First-principles data

Formula, Symmetry, System, measured, Theory, Result
orthorhombic Fe2BiSbO8, Immm, +2.4% uniaxial strain along [100], -, DFT (r2SCAN), lowest optical phonon at the zone centre (negative if imaginary) 73.29 cm⁻¹
monoclinic BaTiAs2O8, C2/m, -, -, DFT (PBEsol), lowest optical phonon at the zone centre (negative if imaginary) 35.02 cm⁻¹
hexagonal KGaGe, P6_3/mmc, -, -, DFT (PBEsol), lowest optical phonon at the zone centre (negative if imaginary) 40.67 cm⁻¹
tetragonal Ba4Hf3SnO12, P4/mmm, -, -, DFT (PBEsol), lowest optical phonon at the zone centre (negative if imaginary) 55.75 cm⁻¹; mean electronic relative permittivity 4.741; long-wavelength refractive index (mean over directions) 2.177; birefringence (extraordinary less ordinary index) 0.009
orthorhombic Ag5Li, Pmmm, -, -, DFT (LDA), lowest optical phonon at the zone centre (negative if imaginary) 39.26 cm⁻¹
rhombohedral Hg7Se3Te4, R3m, -, -, PET-MAD-S 1.6 (machine-learned potential), lowest optical phonon at the zone centre (negative if imaginary) 12.19 cm⁻¹
r-boron nitride, R3m, -, "BN (P63/mmc): thermal conductivity = 420 W/(m K) (in the basal plane, 295 K, time-domain thermoreflectance); BN (cubic, F-43m): thermal conductivity = 6 W/(cm K) (300 K)", r2SCAN+rVV10, lowest optical phonon at the zone centre (negative if imaginary) 761.8 cm⁻¹; mean lattice thermal conductivity at 300 K 241.2 W/(m K); lattice thermal conductivity across the c axis at 300 K 357.8 W/(m K); mean lattice thermal conductivity at 300 K with a single isotope of each element 304.8 W/(m K)
beta-silicon nitride, P6_3/m, at 9 GPa, "Si3N4 (P63/m) at ambient pressure: thermal conductivity = 30 W/(m K) (ceramic, hot-pressed with sintering aids), thermal conductivity = 69 W/(m K) (in the basal plane, 300 K); Si3N4 (β, P63/m) at ambient pressure: thermal conductivity = 180 W/(m K) (single crystal, along c, single grain within a sintered ceramic, thermoreflectance microscopy)", DFT (r2SCAN), lowest optical phonon at the zone centre (negative if imaginary) 178.3 cm⁻¹; mean lattice thermal conductivity at 300 K 176.0 W/(m K); lattice thermal conductivity across the c axis at 300 K 115.5 W/(m K); lattice thermal conductivity along the c axis at 300 K 297.1 W/(m K); mean lattice thermal conductivity at 300 K with a single isotope of each element 184.5 W/(m K)